CeAg2Ge2 (I4/mmm): calculated and measured properties

Volume
- expt.: 20.30 Å³/atom (diffraction)
- calculated, AM05: 19.52 Å³/atom
- calculated, PET-OMat-S (machine-learned potential): 20.78 Å³/atom
- calculated, PBEsol: 19.59 Å³/atom
- calculated, r²SCAN: 20.5 Å³/atom

Lattice constant a
- expt.: 4.296 Å (CeAl2Ga2 type)
- expt.: 4.279 Å (1.5 K, neutron powder diffraction)
- calculated, PBEsol: 4.239 Å

Net moment
- expt.: 0.32 μB (saturation moment per atom, in a saturating field, along a, 2 K, SQUID magnetisation at 70 kOe along [100])
- calculated, AM05: 0.151 μB/atom
- calculated, PBEsol: 0.148 μB/atom
- calculated, r²SCAN: 0.186 μB/atom
- calculated, LDA (VWN): 0.155 μB/atom